DFT results

Crystal, Space group, System, Method, Calculated band gap [eV], experimental value
rock-salt YTe, Fm-3m, -, DFT (PBEsol), 0.0, "band gap = 0 eV (a metal, no gap)"
LaSc2In3, P4/mmm, -, optB88-vdW, 0.0, -
(100)-oriented Pd2Ca4N surface, "I4/mmm, No. 139", 11.7 Å thin film, rev-vdW-DF2, 0.0, -
(001)-oriented Cu4Ru2La3 surface, "C2/m, No. 12", 8.0 Å thin film, DFT (PBEsol), 0.0, -
RbCuCl3, I4/mmm, "(100) surface, 10.2 Å film", HISS, 0.5, -
Sn2PbMg2Se2Te3, Immm, -, HSE06 hybrid DFT, 0.7, -
CsRbAg6Te4, C2/m, -, DFT (PBEsol), 1.5, -
GaNa5Ge2, "P21/m, No. 11", -, HISS, 0.6, -
Ag2PtMg6, "P-3m1, No. 164", -, HSE12s, 0.0, -
Pd2B, Pnnm, "(010) surface, 7.6 Å film", HSEsol, 0.0, -
AlAg5, "Cmmm, No. 65", -, r²SCAN+D4, 0.0, -
(100)-oriented AlTa2O6 surface, "P42/mnm, No. 136", 4.6 Å thin film, HSE03, 0.0, -
Ga2AlIn3As3Sb3, "P31m, No. 157", -, evGW@r²SCAN, 0.5, -
(10-10)-oriented GaZn2Y3 surface, "P-3m1, No. 164", 8.6 Å thin film, DFT (PBEsol), 0.0, -
half-Heusler MgPdSb, F-43m, "(110) surface, 19.9 Å film", HSE06 hybrid DFT, 0.0, -
(110)-oriented Mo5NbTa4 surface, "P4/mmm, No. 123", 9.0 Å thin film, r2SCAN meta-GGA, 0.0, -
Bi3SbTe2, C2/c, "(010) surface, 20.9 Å film", HSE06 hybrid DFT, 0.0, -
TaHfSe2Te2, "Cm, No. 8", "2D sheet, 3 monolayers", GAM, 0.0, -
Sn3Cu2, -, "(0001)-cut slab, ≈8 Å thick, Cu → Ni substitution at the outermost Cu sites", HSE06 hybrid DFT, 0.0, -
tungsten telluride, "P-6m2, No. 187", "2D sheet, 2 monolayers", vdW-DF-cx, 1.1, "WTe2 (6-layer polytype, Pmn21): band gap = 0.03 eV (film, doped, 2 layers, 10 K, ARPES)"
(001)-oriented Sn3TeSe3 surface, "P21/m, No. 11", 11.6 Å thin film, HSE06 hybrid DFT, 0.0, -
In4AuIrCa2, "Pm, No. 6", -, HISS, 0.0, -
(110)-oriented MnKRbF6 surface, "F-43m, No. 216", 5.9 Å thin film, DFT (PBEsol), 2.6, -
TiZrCd4O8, "P2221, No. 17", -, DFT-LDA, 1.7, -